* tetragonal Ca3S4Sn (space group P4/mmm, no. 123): DFT (LDA) computed band-gap energy 0.41 eV
* triclinic Lu5O12WY (space group P1, no. 1): DFT-r2SCAN (remark: doubtful) m_e* 3.42 m0
* Ga3AlN4 (space group I-42m), +2.4% biaxial strain in the (001) plane: DFT-r2SCAN lowest ω_opt(Γ) (< 0 if imaginary) 215.6 cm^-1, average κ_L at 300 K 102.9 W m⁻¹ K⁻¹, 300 K lattice thermal conductivity (LTC) transverse to the c axis 105.0 W m⁻¹ K⁻¹, c-axis phonon thermal conductivity κ_ph at T = 300 K 98.64 W m⁻¹ K⁻¹, average κ_L at 300 K (isotopically pure) 110.4 W m⁻¹ K⁻¹
* trigonal BGa5N6 (space group P3m1, no. 156): DSH+SOC computed band-gap energy 3.78 eV
* orthorhombic MnNb2Zr (space group Immm, no. 71): DFT-HSE06 DOS within ~0.2 eV of E_F 0.501 states/eV per atom, average Fermi velocity 5.465 10⁵ m/s
* tetragonal LaO4P (space group I41/a, no. 88): r2SCAN+D3(BJ)-ATM E_f -3.28 eV/atom; vs experiment: LaO4P (P21/c): formation enthalpy = -1994 kJ/mol (powder, 298 K, oxide melt solution calorimetry)
* tetragonal Mo4Nb3Ru (space group P4/mmm, no. 123): MACE-MPA-0 (machine-learned potential) B_0 268 GPa
* Ga2Si2O7 (space group C2/m): DFT-HSE06 Ga-site bond length averaged over the 6 nearest neighbours 2.018 angstrom
* rhombohedral ordered SnS0.25Se0.5Te0.25 (space group R3m, no. 160): optB88-vdW (remark: doubtful: the gap is so narrow that the bands may be inverted) direction-averaged hole mass m_h (harmonic mean) 0.209 m0
* monoclinic MgNa2SSe3Sn (space group Cm, no. 8), on the lattice of MgAg2SnSSe3: DFT-r2SCAN lowest ω_opt(Γ) (< 0 if imaginary) 43.63 cm^-1
* TaAg2Ga3 (space group P4mm): optB88-vdW volume per atom 18.0 A^3/atom
* tetragonal CdN2Si (space group I-42d, no. 122): PET-MAD-S 1.6 (machine-learned potential) E_f -0.74 eV/atom